Computed values

Cs2YAgF6 [Fm-3m] (+4.5% biaxial strain in the (110) plane) was studied in AM05, where its average electron effective mass equals 0.60 m_e. Within DFT-PBEsol, a freestanding sheet of ordered GeS0.5Se0.5 (+1.5% biaxial strain in its plane) is found to have a softest optical mode frequency at q = 0 (negative if unstable) of 74.35 cm^-1. GaAlNP [R3m] was studied in DFT (LDA), where its bulk modulus B0 equals 115 GPa. As measured, unstrained GaPO4 (P3121) has a band gap of 7.1 eV. Within DFT-PBE, alpha-GaPO4 [P3121] (+1% biaxial strain in the (0001) plane) is found to have a computed minimum direct band gap of 4.495 eV.